First-principles data

With DFT-r2SCAN, we obtain for LiAuH₂S₂ [Pm, #6] an electron effective mass of 0.26 electron masses. Calculations on Ag2VPO6 [C2/m] (+2% biaxial strain in the (100) plane) with GLLB-SC (remark: doubtful) yield a hole mass (harmonic mean over directions) of 4.428 m_e. Calculations on Zr₃Co₂Cu₃ [P6̄2m, #189] with MACE-MPA-0 (machine-learned potential) (remark: without LO-TO splitting) yield a highest zone-center phonon of 201 cm⁻¹. Calculations on H-phase Ti₂AlC (uniaxial [0001] strain of -1%) with MS-PBEl yield a density of states within about 0.2 eV of the Fermi level of 0.326 states/eV per atom. Calculations on S [Pnnm] (+3% biaxial strain in the (001) plane, other dimensions held) with HSE06+D3(BJ) yield a calculated smallest direct gap of 3.508 eV. Calculations on V₃SnO₈ [P2, #3] (+1.5% equibiaxial strain in (100)) with DFT-PBEsol yield a magnetic moment of 0.2 μB per atom. Calculations on W₄Se₅S₃ [Cm, #8] (uniaxial [010] strain of +0.75%) with rev-vdW-DF2 yield a volume of 20 Å³ per atom. With DFT-r2SCAN, we obtain for CoRhNi10 [I4/mmm] (+1.5% shear strain between [001] and [110]) a calculated band gap of 0.0 eV. As measured, Si3N4 (P31c) has a volume of 10.49 Å³/atom (diffraction). Calculations on α-Si3N4 [P31c] with DFT-PBEsol yield a volume of 11 Å³ per atom. Calculations on Ta5W4Co [P4/mmm] with DFT-PBEsol yield a formation energy of -0.1 eV per atom. Calculations on TiNiAl4 [I212121] with DFT-HSE06 (remark: doubtful: it includes the strain energy of another functional's geometry) yield an energy relative to the F222 order of -65.19 meV/atom. With DFT-r2SCAN, we obtain for Cu₂Ni₃Sn₂ [C2/m, #12] a lattice constant a of 11.39 Å, a lattice constant b of 4.027 Å, a lattice constant c of 4.889 Å, a density of 8.175 g/cm³, a mean distance to the nearest neighbour of 2.440 Å and a β of the conventional cell of 101.6 °. With DFT-HSE06, we obtain for BeP₂ [P2₁/c, #14] (+1% biaxial strain parallel to (010), zero out-of-plane strain) a calculated smallest direct gap of 1.874 eV, an energy relative to the unstrained cell of 2.124 meV/atom and a mean in-plane stress, positive in tension of 2.171 GPa. With HISS, we obtain for VCo3 [P63/mmc] (+1.5% biaxial strain in the (0001) plane) a calculated band gap of 0.0 eV. With r2SCAN+rVV10, we obtain for cubic perovskite PbHfO₃ an onset of strong absorption (10 per μm) of 3.599 eV, a reflectance at 589 nm of 19.14 %, a refractive index at 589 nm of 2.555, an extinction coefficient at 589 nm of 0.000, a refractive index at 193 nm of 2.576 and an extinction coefficient at 193 nm of 1.681. Calculations on SrPtCuGa₂ [P4/nmm, #129] with DFT-HSE06 (remark: doubtful) yield a density of states within about 0.2 eV of the Fermi level of 0.393 states/eV per atom. With DFT-PBEsol, we obtain for BaNiF₆ [R3̄m, #166] (+4.5% equibiaxial strain in (0001)) (remark: doubtful) an electron effective mass of 2.22 electron masses. With DFT-HSE06, we obtain for PtMo2Se2Te4 [P-6m2] (remark: doubtful: it includes the strain energy of another functional's geometry) a formation energy of -0.2 eV per atom. In the lab, unstrained Cu2MnSnS4 (I-42m) shows a saturation moment per atom of 0.5875 μB (in a saturating field, 1.4 K, vibrating-sample magnetometry). With DFT (LDA), we obtain for stannite Cu2MnSnS4 [I-42m] (+1% uniaxial strain along [001], other dimensions held) a magnetic moment of 0.6 μB per atom. Calculations on La₂PdAs₂ [P6₃/mmc, #194] (pressure: 1.5 GPa) with DFT-r2SCAN yield a density of states within about 0.2 eV of the Fermi level of 0.178 states/eV per atom. Calculations on CaZrWO₆ [P312, #149] with DFT-PBEsol (remark: doubtful: two programs disagree under PBEsol) yield a lowest optical phonon at the zone centre (negative if imaginary) of 29.39 cm⁻¹. With DFT-HSE06, we obtain for Ag₄Y₃SbO₄S₄ [I4mm, #107] (remark: doubtful: it includes the strain energy of another functional's geometry) a formation energy of -1.7 eV per atom. With DFT-PBEsol, we obtain for Y₃RuPb₃Ge₂ [P6̄2m, #189] a formation energy of -0.5 eV per atom. With DFT-HSE06, we obtain for SrTe3 [P-421m] (at 0.5 GPa) a calculated band gap of 1.2 eV. Calculations on La4Al3In [C2/m] with DFT-HSE06 yield a bulk modulus of 55 GPa. Calculations on LaRh2O6 [P-31m] (+2.4% biaxial strain in the (10-10) plane) with DFT-r2SCAN yield a volume of 14 Å³ per atom. Calculations on Ti₃TeSe [Cmcm, #63] (lattice parameters set to V₃TeSe values) with r2SCAN+D3(BJ) (remark: doubtful) yield a density of states within about 0.2 eV of the Fermi level of 0.484 states/eV per atom. With DFT-HSE06, we obtain for BaAgCuSe₂ [Cmme, #67] a calculated band gap of 1.9 eV. With vdW-DF-cx, we obtain for SnMo₃Se₆Te₂ [P3m1, #156] (pressure: 4.5 GPa) a density of states within about 0.4 eV of the Fermi level of 0.606 states/eV per atom. Calculations on Cs₃K₂AgSb₂ [R3̄m, #166] (-1.2% equibiaxial strain in (101̄0)) with DFT-r2SCAN yield a volume of 41 Å³ per atom. Experimentally, unstrained TiRu2Si (Fm-3m) has a band gap of 0.24 eV (polycrystal). Calculations on full-Heusler TiRu₂Si (uniaxial [110] strain of -0.5%) with DFT-PBEsol yield a calculated band gap of 0.0 eV. Calculations on Sr2ZrPt3Sb4 [P-4m2] (-2.4% biaxial strain in the (001) plane) with TM yield a volume of 23 Å³ per atom.